Computed values

Within rev-vdW-DF2, InGaS2 in R3m is found to have a calculated direct band gap of 0.818 eV.
In experiments on InTe (P63/mmc), the band gap is 2.1 eV (film, 1 layer, scanning tunnelling spectroscopy). Within PBE+D3(BJ), a sheet of InTe in R3m (3L) is found to have a calculated direct band gap of 0.764 eV.